Calculated properties

We ran DFT (PBE) on In2O (indium suboxide) in Pn-3m (remark: without LO-TO splitting) and found that its top optical phonon is 262 cm⁻¹.
When Ga2PAs in P3m1 (constrained to the In2PAs lattice) is calculated with DFT (PBEsol), the lowest optical phonon at the zone centre (negative if imaginary) is 70.99 cm⁻¹.
When AlB2-type TiB2 in P6/mmm is calculated with DFT (PBE), the energy of formation is -1.1 eV per atom. In the lab, it shows a formation enthalpy of -305 kJ/mol (hexagonal).
When Ca2TiNiO6 in P4/mmm is calculated with PET-OMat-S (machine-learned potential), the shear modulus (Hill average) is 86.36 GPa, the Young's modulus (Hill average) is 214.3 GPa, the elastic constant C11 is 254.1 GPa, the elastic constant C12 is 91.46 GPa, the elastic constant C13 is 72.35 GPa and the elastic constant C33 is 261.1 GPa.
We ran DFT-LDA on Sb (antimony) in I4_1/amd and found that its volume is 28 Å³ per atom. In the lab, Sb (R-3m) shows a volume of 30.21 Å³/atom (299 K, diffraction).
We ran DFT (PBE) on Li3CrGe2 in C2/c and found that its volume is 15 Å³ per atom.
When CaSnO2 in P4mm is calculated with HSE06@PBE, the calculated band gap is 2.1 eV.
We ran DFT (PBE) on NbAl in P-6m2 and found that its lowest optical phonon at the zone centre (negative if imaginary) is 172.6 cm⁻¹.
We ran HSE06@PBE on Ba2YNbO6 (BYNO) in Fm-3m (+1.5% [111] uniaxial strain) and found that its calculated smallest direct gap is 4.768 eV. Experiment gives unstrained Ba2YNbO6 (Fm-3m) a band gap of 3.8 eV (powder, diffuse reflectance).
We ran PET-MAD-S 1.6 (machine-learned potential) on Sc2GaAlN4 in I4/mmm and found that its shear modulus (Hill average) is 161.2 GPa, its Young's modulus (Hill average) is 385.5 GPa, its highest zone-centre vibration of the computed cell is 802.4 cm⁻¹, its energy relative to the P4/mmm order is -36.70 meV/atom, its Poisson's ratio (Hill average) is 0.196 and its longitudinal speed of sound in a polycrystal is 9.281 km/s.
We ran DFT (PBE) on Mg2CdZn5Se8 in R3m (ε_biax = -2% in the (0001) plane) and found that its volume is 24 Å³ per atom.
We ran DFT (PBE) on AlB5N6 in R3 and found that its calculated band gap is 5.3 eV.